Simulation summary

* Pd8Au [I4/mmm], neutral Pd vacancy (next to 2 Au and 10 Pd), 27-atom cell, Au-rich: hybrid DFT (HSE06) (remark: doubtful: it includes the strain energy of another functional's geometry) formation energy 1.17 eV
* RbKSe5 [Cm], neutral missing Se atom (v_Se) (5-fold site), pure-element reservoirs, 28-atom supercell: hybrid DFT (HSE06) (remark: doubtful: it includes the strain energy of another functional's geometry) formation energy 0.22 eV
* CrHfCN [Cm], Mn atom occupying a Cr lattice site (Mn_Cr), 1 in every 8 substituted: HISS computed gap between filled and empty levels 0.000 eV, largest spin moment on one atom 3.682 μB
* NbS2Br2, Te atom occupying a Br lattice site (Te_Br) in a sheet, 1 in every 12 substituted: DFT (r2SCAN) substitution energy 1.99 eV
* Y4CuZn2Ga (11-20) surface [R-3m], film thickness 9.9 Å: DFT-PBEsol work function 3.48 eV
* Sc5NO5 [C2/m]: hybrid DFT (HSE06) (remark: doubtful: it includes the strain energy of another functional's geometry) formation energy -3.16 eV/atom
* Ga2PAs (11-20) surface [R-3m], film thickness 9.8 Å: DFT-PBEsol ionization potential 4.95 eV
* K2As3 [Fmmm]: SOGGA computed widest gap near the Fermi level 0.324 eV, computed gap between filled and empty levels 0.324 eV
* GaAl5 [P-3m1]: TM density of states within about 0.4 eV of the Fermi level 0.406 states/eV per atom
* TaV5W6, (001) film, about 13 Å thick ({110} on the underlying cubic axes), with Nb for the outermost V: HISS density of states within about 0.2 eV of the Fermi level 0.591 states/eV per atom
* Co2Pd2Ni3 [R3m]: MACE-MPA-0 (machine-learned potential) elastic constant C44 68.62 GPa, Poisson's ratio (Hill average) 0.318, longitudinal speed of sound in a polycrystal 5.535 km/s, transverse speed of sound in a polycrystal 2.860 km/s, elastic Debye temperature 411.6 K
* ZrAg2 (100) surface [I4/mmm], film thickness 8.8 Å: DFT-PBEsol density of states within about 0.2 eV of the Fermi level 0.759 states/eV per atom
* Ir3Co4 (11-20) surface [R-3m], film thickness 5.2 Å: DFT (r2SCAN) mean distance to the nearest neighbour 2.391 Å, distance between the film's outermost nuclei 3.764 Å, shortest distance between two atoms 2.316 Å
* Ga3Al2SbN3As3 [P31m]: DFT-PBEsol volume 16.9 Å³/atom
* RbUAuSe3 [Cmcm], (110) surface, 11.9 Å film: DFT-PBEsol surface energy 0.53 J/m2
* LaIn3Bi2 (001) surface [C2/c], film thickness 4.6 Å: optPBE-vdW electron affinity 4.20 eV
* InSiS3 [C2/m]: r2SCAN+D3(BJ) volume 21.8 Å³/atom
* Sc2RuSn (110) surface [P4/mmm], film thickness 4.5 Å: SCAN+rVV10 work function 3.83 eV
* MnCo3 [P-6m2]: DFT (r2SCAN) density of states within about 0.2 eV of the Fermi level 0.866 states/eV per atom, mean Fermi velocity 2.694 10⁵ m/s, spin polarisation near the Fermi level -66.59 %, largest spin moment on one atom 3.511 μB [lab value: Co0.75Mn0.25 (alloy, Fm-3m): ordered moment 0.6 μB (for Co, average moment)]
* Mn3Ge2 [R-3m]: DFT (r2SCAN) (remark: doubtful; without LO-TO splitting) highest zone-center phonon 333 cm-1
* Al5P2Sb3 [Imm2], neutral H at an interstitial site (H_i), supercell of 30 atoms: hybrid DFT (HSE06) computed widest gap near the Fermi level 0.703 eV, computed gap between filled and empty levels 0.000 eV
* L12 TiIr3 (311) surface [Pm-3m], film thickness 6.9 Å: HISS (remark: doubtful: it includes the strain energy of another functional's geometry) surface energy 3.63 J/m2
* 1T-ZrTe2, Sr atom occupying a Zr lattice site (Sr_Zr), 1 in every 9 substituted: vdW-DF-cx (remark: doubtful) density of states within about 0.4 eV of the Fermi level 0.324 states/eV per atom
* UBiTe (101) surface [P4/nmm], film thickness 7.8 Å: DFT (r2SCAN) work function 4.37 eV
* Cs2Mg2Zn6AsP5 [Fmm2]: r2SCAN0 computed band gap 2.19 eV
* Au2Cu [Pnma], (100) surface, 8.3 Å film: WC work function 4.72 eV
* InSb3STe5 [Cm], sheet, 1 layer: rVV10 formation energy -0.10 eV/atom
* In4GaAs5 [Cm]: MACE-MPA-0+D3(BJ) (machine-learned potential) volume 27.6 Å³/atom
* LaRu2Ge2 (100) surface [I4/mmm], film thickness 4.3 Å: HSE12s (remark: doubtful: it includes the strain energy of another functional's geometry) surface energy 1.94 J/m2
* ScPb2 [P2_1/m]: DFT (r2SCAN) density of states within about 0.4 eV of the Fermi level 0.575 states/eV per atom, shear modulus (Hill average) 26.21 GPa, Young's modulus (Hill average) 68.38 GPa, Poisson's ratio (Hill average) 0.304, longitudinal speed of sound in a polycrystal 3.094 km/s, transverse speed of sound in a polycrystal 1.641 km/s
* MnFe7Pt3Ni3 [P4mm]: DFT-PBEsol (remark: doubtful: the cell is unstable against strain in DFT) elastic constant C11 190.9 GPa, elastic constant C12 -139.9 GPa, elastic constant C13 108.9 GPa, elastic constant C33 273.0 GPa, elastic constant C44 125.3 GPa
* PbSnSSe (10-10) surface [R-3m], film thickness 4.8 Å: hybrid DFT (HSE06) (remark: doubtful: it includes the strain energy of another functional's geometry) surface energy 0.16 J/m2